Computed values

Formula	Space group	System	Method	Remark	Result	experiment
Ti	Im-3m	-	LDA	doubtful: it includes the strain energy of another functional's geometry	total energy with respect to the face-centered cubic phase 40.91 meV/atom	-
Pb	Fm-3m	-	LAK	-	V/N 35.0 Å3/atom	volume 30.33 Å³/atom (diffraction)
bcc tungsten	-	-	AM05	-	bulk modulus K 337 GPa	bulk modulus 311 GPa (bcc)
MnCoPtNi	#47	+4.5% biaxial strain parallel to (001)	vdW-DF2	-	magnetic moment per atom 1.63 μB/atom	-